Computed values

Calculations on the potassium zinc fluoride K$_{3}$ZnF$_{6}$ [P$\bar{1}$] ((001) biaxial strain, ε = +3%) with HSE03 (remark: doubtful: a missing or small moment may come from starting with too little spin, or none) yield a calculated band gap E$_{g}$ of 0.0 eV.
Calculations on Bi$_{2}$In$_{2}$Si [C2/m] with PET-OMat-S (machine-learned potential) (remark: without LO-TO splitting) yield a highest optical phonon frequency at Γ of 180 1/cm.
With r2SCAN, we obtain for sulvanite Cu3NbS4 [P-43m] a cell length a of 5.484 Å, a mass density of 4.146 g/cm³ and an average nearest-neighbor distance of 2.327 Å. When it is measured, a = 5.501 Å (powder XRD).
With r2SCAN, we obtain for silicon carbide (SiC) [Imm2] (at p = 4 GPa) a cell volume per atom of 11 Å3/atom. In the lab, SiC (51-layer polytype, R3m) at ambient pressure shows a volume of 10.34 Å³/atom (diffraction).
With HSE06, we obtain for Pd2In3 [P-3m1] (-1% uniaxial strain along [11-20]) an average DOS within approximately ±0.2 eV of the Fermi level of 0.234 states/eV per atom, an elastic strain energy of 0.625 meV per atom and a σ (uniaxial, tension positive) of -1.031 GPa.
Calculations on La6As2Se3S [C2] with r2SCAN-L (remark: doubtful: it includes the strain energy of another functional's geometry) yield an E$_{form}$ of -2.1 eV atom⁻¹.
With PBEsol, we obtain for Be$_{2}$S$_{3}$Se$_{2}$Zn$_{3}$ [R3m] (remark: without LO-TO splitting) a highest optical phonon frequency at Γ of 599 1/cm.
Calculations on IrRhPt$_{10}$ intermetallic [I4/mmm] with vdW-DF3-opt2 yield a calculated band gap E$_{g}$ of 0.0 eV.
With LDA, we obtain for the molybdenum tungsten nitride MoWN$_{2}$ [P$\bar{6}$m2] an average DOS within approximately ±0.2 eV of the Fermi level of 0.675 states/eV per atom and a ⟨v$_{F}$⟩ of 4.711 10⁵ m/s.
With HISS, we obtain for NiAs-type niobium monosulfide ((10$\bar{1}$0) biaxial strain, ε = +1.5%) a lowest Γ-point phonon frequency excluding acoustic modes (imaginary reported as negative) of 148.6 1/cm.
With MS2, we obtain for Pd$_{2}$Cu intermetallic [I4/mmm] an average DOS within approximately ±0.2 eV of the Fermi level of 1.122 states/eV per atom and a ⟨v$_{F}$⟩ of 3.371 10⁵ m/s.
Calculations on InAl4Sb5 [Cm] with AM05 yield a calculated band gap E$_{g}$ of 1.0 eV.